| compound | space group | system | functional | calculated electronic band gap [eV] | experiment |
|---|---|---|---|---|---|
| Li2HOI | Pnma, orthorhombic | - | PBE0@PBE | 6.1 | - |
| Al2AsSb | Cm | Cm order with 44% unlike pairs | PBE+D3(BJ) | 0.6 | - |
| ordered AlP0.5As0.5 | R3m, rhombohedral | - | r2SCAN | 1.7 | - |
| Pb2TiSnO6 | Pmm2 | - | PBE | 2.2 | - |
| ordered Ga0.5Al0.5N | P3m1, trigonal | -1% isotropic strain within the (11-20) plane | PBE | 2.7 | - |
| MgGeO2 | Amm2, orthorhombic | pressure: 10 GPa | HSE06@PBE | 1.6 | - |
| SnSSe | P2/m | +3% uniaxial strain along [001] | PBE+D3(BJ) | 0.5 | SnSSe (alloy, P-3m1): band gap 1.59 eV (nanostructure, diffuse reflectance) |
| Zr2N2S | P-3m1 | - | HSE06@PBE | 1.6 | Zr2N2S (P63/mmc): optical gap 2.9 eV (film, nanostructure, 99 nm, ellipsometry) |
| AlNbN2Br2 | Pm, monoclinic | +0.5% isotropic strain within the (100) plane | PBE0@PBE | 3.1 | - |
| cobalt nickel silicide (Co3NiSi8) | C2/m, monoclinic | +1% isotropic strain within the (001) plane | PBEsol | 0.0 | - |
| antifluorite Li2Te | - | - | HSE06@PBE | 3.1 | - |
| BaCaMg4P4 | P2/m | - | HSE06@PBE | 2.0 | - |